First-principles data

Calculations on the (110) surface of Al1 Li2 Pd1 in F-43m (10.8 Å film) with DFT-PBE yield a work function φ of 3.8 eV.
Calculations on the (110) surface of lead monotelluride in Fm-3m (13.5 Å film) with DFT-HSE06 yield a computed bandgap of 1.1 eV. As measured, bulk PbTe (cubic, Fm-3m) has a band gap of 0.31 eV (298 K).
Calculations on the (11-20) surface of C1 Ge1 Si2 in P3m1 (5.2 Å film) with DFT-PBEsol yield a surface energy σ of 0.7 J m⁻².
Calculations on neutral V_{Hg} in ordered Cd0.5Hg0.5S0.5Te0.5 in R3m (28-atom cell, from the pure elements) with SevenNet-0+D3(BJ) (machine-learned potential) yield a ΔEf of 1.0 eV.
With r²SCAN+rVV10, we obtain for an ultrathin sheet of ordered InTe0.25S0.25Se0.5 in Cm (2 layers) (remark: doubtful) an ionization potential (IP) of 6.0 eV.
Calculations on the (100) surface of Fe2GaAs in P21 (9.1 Å film) with DFT (LDA) (remark: doubtful) yield a density of states within about 0.2 eV of the Fermi energy of 1.475 states/eV per atom.
With PBE+D3(BJ), we obtain for a sheet of TiBr3 in R-3 (1 layer) a work function φ of 5.0 eV.
With MACE-MPA-0 (machine-learned potential), we obtain for Co2 Mo1 Ta3 in Fmm2 a ΔHf of -0.2 eV per atom.
Calculations on the (11-20) surface of In1 K1 S2 in R-3m (7.8 Å film) with DFT (LDA) (remark: doubtful: it includes the strain energy of another functional's geometry) yield a surface energy σ of 0.4 J m⁻².
Calculations on Ca3MgO4 in Pm-3m with DFT-PBE yield a ΔHf of -2.8 eV per atom.
With PET-MAD-S 1.6 (machine-learned potential), we obtain for Ti1 W5 in Cmmm a ΔHf of -0.1 eV per atom.
With DFT (LDA), we obtain for a sheet of CdPbO2 in P4mm (2 layers) (remark: doubtful) an E_vac − E_CBM of 2.5 eV.
With DFT-PBEsol, we obtain for ordered Sn0.125Si0.875 in Cm a cell length a of 14.62 Å, a unit-cell parameter b of 3.922 Å and a unit-cell parameter c of 6.789 Å.
With DFT-PBEsol, we obtain for the (001) surface of fcc indium metal (21.6 Å film) a work function φ of 4.1 eV. Measurements on In (I4/mmm) find a work function of 4.12 eV.
Calculations on Li1 N3 Si2 in Cmc2_1 with DFT (LDA) yield a computed bandgap of 5.0 eV. In the lab, Li1 N3 Si2 (Cmc21) shows an optical gap of 6.4 eV (the energy of exciton creation, at an unstated temperature, by diffuse reflectance).
With DFT-PBEsol, we obtain for Cs3 La2 Lu1 S6 in C2/m an average distance from Lu to its 6 nearest neighbors of 2.719 Å and an average distance from La to its 6 nearest neighbors of 2.879 Å.
Calculations on the (100) surface of Ir1 Sc1 Si3 in I4mm (4.1 Å film) with PW91 yield a density of states within about 0.2 eV of the Fermi energy of 0.585 states/eV per atom.
Calculations on the (010) surface of Sr3Fe2O5 in Immm (5.7 Å film) with DFT-PBEsol yield an average nearest-neighbor distance of 2.067 Å, a film thickness (nucleus to nucleus) of 4.127 Å and a closest atom–atom distance of 1.840 Å.
With PBE+D3(BJ), we obtain for ordered Hf0.5Zr0.5SSe in Cm a directional harmonic mean hole mass ⟨1/mh*⟩⁻¹ of 0.292 m₀.
Calculations on the (111) surface of L12 AuCu3 (10.9 Å film) with MACE-MPA-0 (machine-learned potential) yield a surface energy σ of 1.0 J m⁻².
Calculations on ordered Zn0.5Cd0.5O in P4/mmm with DFT-PBE yield a ΔHf of -1.1 eV per atom.
With DFT-r2SCAN, we obtain for Ga_{Ge} (next to 4 Ge) in ordered Ge0.625Si0.375 in Pmm2 (1 in 20) an energy of substitution of 0.1 eV.
Calculations on the (001) surface of Co1 Cr1 Si2 in P2_1 (4.5 Å film) with DFT-r2SCAN yield a density of states within about 0.2 eV of the Fermi energy of 0.513 states/eV per atom, a spin polarisation near the Fermi level of 3.39 % and a maximum local spin moment of 2.873 μB.
Calculations on the (110) surface of Co1 Fe5 Ni4 in P2/m (8.5 Å film) with MACE-MPA-0 (machine-learned potential) yield a surface energy σ of 2.6 J m⁻².
Calculations on the (100) surface of B11 TiAg in P4/nmm (7.2 Å film) with DFT-PBEsol yield a work function φ of 3.7 eV.
Calculations on an ultrathin sheet of Ge1 S1 Se1 in P2/m (5 layers) with PBE+D3(BJ) (remark: doubtful: the cell may not be fully relaxed) yield a thickness d from the bottommost to the topmost atom of 26.81 Å and a mean layer spacing of 5.931 Å.
Calculations on Zn substituting for In in InGaO3 in R32 (25% Zn) with DFT-PBEsol yield a M_tot per cell of 0.998 μB and a maximum local spin moment of 0.138 μB.
With HSE06@PBE, we obtain for an ultrathin sheet of diantimony triselenide in Pnma (1 layer) an ionization potential (IP) of 5.5 eV. When Sb2Se3 (orthorhombic, Pbnm setting, Pnma) is measured, the ionisation energy is 5.13 eV ((100) face, XPS valence band edge and secondary electron cut-off).
Calculations on the (10-10) surface of 2H-carborundum in P6_3mc (10.7 Å film, hydrogen-capped) with DFT-PBEsol yield a computed Eg (direct) of 2.883 eV. As measured, bulk SiC (3C, F-43m) has a smallest direct gap of 6.0 eV (298 K).
With DFT-PBE, we obtain for the (11-20) surface of ZrMoN2 in P-6m2 (7.3 Å film) a work function φ of 3.8 eV.
Calculations on K2ZnS2O6 in R-3m with DFT-PBEsol yield a computed bandgap of 4.0 eV.
Calculations on the (11-20) surface of ordered TlCl0.5Br0.5 in R-3m (6.8 Å film) with DFT-HSE06 yield a computed bandgap of 2.6 eV.